DFT results

A sheet of SnSSe in C2/m (1 layer) was studied in PBE+D3(BJ), where its theoretical smallest direct gap equals 0.979 eV.

tetragonal GaIn2As3 (1 0 0) in I-4m2 (slab thickness = 8.4 Å) was studied in hybrid DFT (HSE06), where its theoretical smallest direct gap equals 1.564 eV.

Within HSE06@PBE, an isolated sheet of orthorhombic SnGeS2 in Pmc21 (4-layer-thick film) is found to have a theoretical smallest direct gap of 1.379 eV.

Within hybrid DFT (HSE06), 6R-PbI2 in R-3m is found to have a theoretical smallest direct gap of 2.925 eV. Experiment gives PbI2 (P-3m1) a band gap of 2.55 eV (a direct gap, at about 4 K, from the exciton series).

monoclinic Al2Ga2SiO8 (0 0 1) in C2/m (slab thickness = 7.5 Å) was studied in PBE0, where its theoretical smallest direct gap equals 4.000 eV.

orthorhombic CsI3 in Pnma was studied in HSE06@PBE, where its theoretical smallest direct gap equals 2.795 eV. Experiment gives CsI3 (Pnma) a band gap of 1.79 eV (single crystal).

rhombohedral AlIn4As2Sb3 (11-20) in R3m (slab thickness = 4.5 Å) was studied in HSEsol, where its theoretical smallest direct gap equals 2.030 eV.

Within DFT-PBE, rhombohedral NbLiO3 (11-20) in R3c (slab thickness = 10.3 Å) is found to have a theoretical smallest direct gap of 3.176 eV. As measured, bulk NbLiO3 (R3c) has a smallest direct gap of 4.0 eV (single crystal, 298 K, direct transition).